DFT results

CuNbVO6 in P1, no. 1 by PBEsol+DMFT => largest lasting moment of a d shell in the paramagnet 0.788 μB, largest instantaneous moment of a d shell 1.450 μB
LiZnSH in R-3m, no. 166 by r2SCAN => energy of formation -0.75 eV/atom
Ca4ZnO5 in I4, no. 79, sheared by +1.8% between the [001] and [110] axes by r2SCAN (remark: without LO-TO splitting) => top optical phonon 453 cm-1
WC-type ZrSe by r²SCAN-L => volume 20.2 Å³/atom
Ge2Si2C in R3m, no. 160, +2.4% biaxial strain in (0001), no Poisson relaxation by r2SCAN => density of states within about 0.2 eV of the Fermi level 0.095 states/eV per atom, energy relative to the unstrained cell 13.61 meV/atom, mean in-plane stress, positive in tension 4.994 GPa
AlScIn2N4 in P2/m, no. 10 by PET-OMAD-S (machine-learned potential) (remark: without LO-TO splitting) => top optical phonon 621 cm-1
Ni2CuAl in P4/mmm by PBEsol (remark: without LO-TO splitting) => top optical phonon 331 cm-1
Cd5BeS4Se2 in Pmm2, no. 25 by r2SCAN => hole mass (harmonic mean over directions) 0.369 m_e
Ni3ZnC in Pm-3m, no. 221 by r2SCAN => lowest optical phonon at the zone centre (negative if imaginary) 149.6 cm⁻¹
Sr2CP2BrI in Cm, no. 8 by r2SCAN => hole mass (harmonic mean over directions) 0.677 m_e
MgYAl in P63/mmc, no. 194 by HSEsol+SOC => theoretical band gap 0.00 eV
Pd3Si2 in R-3m, no. 166, -2.4% equibiaxial strain in (0001) by PBEsol => density of states within about 0.2 eV of the Fermi level 0.459 states/eV per atom, mean in-plane stress, positive in tension -7.566 GPa
HfPdAgSn in F-43m, no. 216, constrained to the HfPdAgAl lattice by r2SCAN (remark: without LO-TO splitting) => top optical phonon 165 cm-1
LiHfPtTl in F-43m, no. 216 by HSE06 => theoretical band gap 1.27 eV
half-Heusler TaPtGa by PBEsol => Poisson's ratio (Hill average) 0.329, longitudinal speed of sound in a polycrystal 4.635 km/s, transverse speed of sound in a polycrystal 2.342 km/s, elastic Debye temperature 298.8 K
Zn2CdS2Se in Cmc21, no. 36 by PBEsol => mean electronic relative permittivity 6.557, long-wavelength refractive index (mean over directions) 2.561
KTiF5 in Immm, no. 71 by SG4 => theoretical band gap 4.22 eV
AuPt2Zn in I-4m2, no. 119, -3% biaxial strain in (001), no Poisson relaxation by r2SCAN => theoretical band gap 0.00 eV
Hf4N2AsTe in P-6m2 by SevenNet-l3i5 (machine-learned potential) => volume 16.2 Å³/atom
ScAg4 in I4/m by r2SCAN => lattice constant a 6.599 Å, lattice constant c 4.072 Å, density 8.924 g/cm³, mean distance to the nearest neighbour 2.912 Å, mean distance from Sc to its 12 nearest neighbours 2.928 Å; vs experiment: a = 6.574, c = 4.069 Å (diffraction)
InGa3AsSb3 in Pm, no. 6 by LDA (remark: doubtful: it includes the strain energy of another functional's geometry) => energy of formation -0.11 eV/atom
MoNb2Al9 in Fmmm by PET-MAD-S 1.6 (machine-learned potential) (remark: without LO-TO splitting) => top optical phonon 389 cm-1
Al5P2As3 in I-4m2, at 3 GPa by DD-r²SCANH => theoretical band gap 2.33 eV
Ba3Sc2Cu2O5S2 in I4/mmm, no. 139 by r²SCAN+D3(BJ)-ATM => energy of formation -2.70 eV/atom
NiPd2Pt3Sb6 in R-3 by PBEsol => theoretical band gap 0.00 eV
BeMgSi2P4 in I-4, no. 82 by PET-MAD-S 1.6 (machine-learned potential) => shear modulus (Hill average) 47.41 GPa, Young's modulus (Hill average) 119.4 GPa, elastic constant C11 125.8 GPa, elastic constant C12 56.87 GPa, elastic constant C13 62.85 GPa, elastic constant C33 126.5 GPa
Sn2SiGe4C in Cm, no. 8 by PBEsol => volume 21.7 Å³/atom
NbV2C in Cmcm, no. 63 by SevenNet-l3i5 (machine-learned potential) => shear modulus (Hill average) 70.27 GPa, Young's modulus (Hill average) 192.5 GPa, Poisson's ratio (Hill average) 0.369, longitudinal speed of sound in a polycrystal 6.801 km/s, transverse speed of sound in a polycrystal 3.094 km/s, elastic Debye temperature 457.4 K
ordered GaAs0.75P0.25 in P-43m, no. 215 by HSE06 => theoretical band gap 1.70 eV; vs experiment: GaAs0.75P0.25 (alloy, F-43m): band gap 1.72 eV (film, photoluminescence)
HgZnSSe in P3m1, +2% biaxial strain in the (0001) plane by HSE06 => theoretical band gap 0.85 eV
Rh5Sn3 in Cmmm by optB88-vdW => density of states within about 0.2 eV of the Fermi level 0.560 states/eV per atom
MgLu3C in Pm-3m, no. 221 by PBEsol => energy of formation -0.23 eV/atom